Calculated properties

monoclinic HfZr₃Ti₄N₄ (space group Pm, monoclinic) by DFT-HSE06 → mean density of states in a window of roughly ±0.4 eV centred on EF 0.357 states/eV per atom
orthorhombic TiVGe (space group Pnma, orthorhombic), (100)-oriented surface, 13.2 Å slab by MACE-MPA-0 (machine-learned potential) → E_surf 2.31 J/m2
cubic TiMnCoGa (space group F-43m, cubic) by DFT-PBEsol → mean density of states in a window of roughly ±0.4 eV centred on EF 0.991 states/eV per atom, spin polarization near EF -63.13 %, highest spin moment of any atom 0.907 Bohr magnetons
Nb3MoS7Se (space group R3m), neutral S vacancy (site 1 of 7), 36-atom cell, from the pure elements by r2SCAN+SOC (remark: doubtful: it includes the strain energy of another functional's geometry) → energy of formation 3.30 eV
K2Pb2O3 (space group I213), neutral O interstitial, 28-atom cell, from the pure elements by DFT (LDA) (remark: doubtful: it includes the strain energy of another functional's geometry) → energy of formation -0.70 eV
m-LaNbO₄, (110)-oriented surface, 4.9 Å slab by HLE17 → calculated smallest valence-to-conduction band gap at the same k-point 3.029 eV [experiment: bulk LaNbO4 (monoclinic fergusonite, C2/c): band gap 4.35 eV (powder, UV-vis diffuse reflectance)]
orthorhombic PtRh₅Al₆ (space group Cmmm, orthorhombic) by DFT-PBEsol → enthalpy of formation -1.06 eV/atom
monoclinic Hg₅Zn₂Se₂Te₅ (space group Cm, monoclinic) by DFT-PBEsol → length of lattice vector a 7.691 Å, b lattice parameter 4.439 Å, cell parameter along the c axis 25.55 Å